Simulation summary

Crystal; Symmetry; Case; lab value; Method; Theoretical band gap [eV]
cubic perovskite SrFeO3; -; +3% biaxial strain in the (110) plane; SrFeO3 (Pm-3m): band gap 0.0 eV (film, ellipsometry); hybrid DFT (HSE06); 0.00
tetragonal AlP; #136; -1.5% uniaxial strain along [001]; unstrained AlP (zincblende, F-43m): band gap 2.41 eV (298 K, indirect); hybrid DFT (HSE06); 2.50